Computed values

BEEF-vdW predicts that r-boron nitride (R3m, rhombohedral) (pressurized to 4.5 GPa) has a volume of 8 Å³ per atom. Experiment gives BN (F-43m) at ambient pressure a volume of 5.91 Å³/atom (diffraction).
SevenNet-l3i5 (machine-learned potential) gives TiV₅C₄ (P4/m, tetragonal) a volume of 10 Å³ per atom.